ordered Sn<sub>0.0625</sub>Si<sub>0.4375</sub>Ge<sub>0.5</sub> (#8) was studied in DFT-LDA (remark: doubtful), where its average electron effective mass equals 0.28 m_0. Within rev-vdW-DF2, a two-dimensional crystal of ordered SnSe<sub>0.5</sub>Te<sub>0.5</sub> (remark: doubtful) is found to have an average electron effective mass of 0.11 m_0. Within WC, Na<sub>4</sub>HgAs<sub>2</sub> (#166) is found to have a formation enthalpy of -0.42 eV per atom. Within PBE+D3(BJ), ordered WS<sub>1.75</sub>Se<sub>0.25</sub> (#156) ((0001)-plane biaxial strain: -0.5%) is found to have an average electron effective mass of 0.53 m_0. Within DFT (PBE), ordered CdS<sub>0.75</sub>Se<sub>0.25</sub> (#160) ((0001)-plane biaxial strain: +1%) is found to have an atomic volume of 27.3 A^3/atom. LaAu (Cmcm) (+0.5% biaxial strain in the (001) plane) was studied in r2SCAN meta-GGA, where its density of electronic states g(E) within roughly 0.2 eV on either side of the Fermi level equals 0.691 states/eV per atom, its avg. Fermi velocity v<sub>F</sub> equals 4.723 10⁵ m/s, its E<sub>strained</sub> − E<sub>unstrained</sub> equals 0.352 meV per atom and its mean in-plane stress σ<sub>∥</sub> (positive = tensile) equals 0.368 GPa. Hf<sub>3</sub>SnO<sub>8</sub> (#115) was studied in DFT (PBE), where its formation enthalpy equals -3.01 eV per atom. Within HSE06@PBE, Sr<sub>3</sub>AlNbO<sub>7</sub> (#107) ((001)-plane biaxial strain: +0.5%) is found to have a calculated bandgap of 2.19 eV. trigonal K<sub>2</sub>GeF<sub>6</sub> ([0001] axis strained uniaxially by +0.75%) was studied in r2SCAN meta-GGA, where its average electron effective mass equals 0.68 m_0. KCaZrTaO6 (F-43m) was studied in RPBE (remark: doubtful: it includes the strain energy of another functional's geometry), where its formation enthalpy equals -2.73 eV per atom. H<sub>2</sub>CdO<sub>2</sub> (#8) ([100] axis strained uniaxially by +2%) was studied in DFT (PBEsol) (remark: doubtful), where its longest O bond length in the first coordination shell equals 1.016 Å. Within r2SCAN meta-GGA, BaAlGe (#187) is found to have an a of 4.348 Å, a unit-cell parameter c of 5.209 Å, a calculated density of 4.613 g/cc and an average nearest-neighbor distance of 2.879 Å. Experimentally, it has a = 4.351, c = 5.14 Å (experimental lattice constant quoted from Evans et al.). ZrSSe (#156) was studied in PBE+D3(BJ), where its atomic volume equals 23.1 A^3/atom. A15 V<sub>3</sub>Si (#223) was studied in PET-MAD-S 1.6 (machine-learned potential), where its min. optical phonon freq. at Γ (imag. as negative) equals 173.3 cm⁻¹. Within r2SCAN meta-GGA, hausmannite (Mn<sub>3</sub>O<sub>4</sub>) (remark: not the ground state) is found to have a calculated bandgap of 0.70 eV. Within RPBE, Ga3PAsSb (P3m1) is found to have a formation enthalpy of -0.28 eV per atom.